Computed values

- rhombohedral B2CaO6V [No. 148]: the learned potential PET-OMATPES, at its own relaxed structure and not DFT's relaxed volume (MLIP only) 10.26 Å3/atom, formation energy ΔE_f predicted by a machine-learned interatomic potential (MLIP) for its own relaxed structure -2.782 eV/atom, ΔE_hull from MLFF-only structural relaxation 43 meV per atom
- Ruddlesden-Popper Al2La2O7Sr: PBE total magnetic moment per atom 0.0 Bohr magnetons per atom
- tetragonal B4Fe4La [No. 86]: PBE enthalpy of formation -0.4 eV/atom
- ScNi2In [Fm-3m], (110) surface, no spin: r2SCAN electron work function 4.0 eV
- orthorhombic GaMn2Rh [No. 59]: r2SCAN maximum on-site magnetic moment 3.77 μ_B, J_s 0.00 T, abs((N_↑ − N_↓)/(N_↑ + N_↓)) at E_F 0.0 %, ferromagnetic stabilization energy relative to the lowest competing magnetic order -33 meV per magnetic atom
- rhombohedral silver niobate (AgNbO3) [No. 148]: r2SCAN mass density 6.12 g/cm3, cohesion energy 5.65 eV/atom; vs experiment: AgNbO3 (perovskite type): density = 6.782 g/cm³ (X-ray cell volume)
- cubic Al9Cu3Ni4 [No. 221]: r2SCAN atomic volume 13 Å3/atom
- cubic Al3Lu5O12 [No. 230]: HSE06 atomic volume 12 Å3/atom
- orthorhombic Dy2NiO4 [No. 64]: r2SCAN+U (remark: 4f levels left out) calculated electronic band gap 3.3 eV
- orthorhombic LiO4Rb2V [No. 36]: an optimally tuned hybrid with spin-orbit coupling calculated electronic band gap 6.9 eV; vs experiment: optical gap = 3.8 eV (at an unstated temperature, by diffuse reflectance, on a polycrystalline sample)
- L12 LaTl3 [Pm-3m]: r2SCAN bulk modulus 50 GPa
- hexagonal BaPt2Zn3 [No. 191], treated as non-magnetic: r2SCAN enthalpy of formation -0.6 eV/atom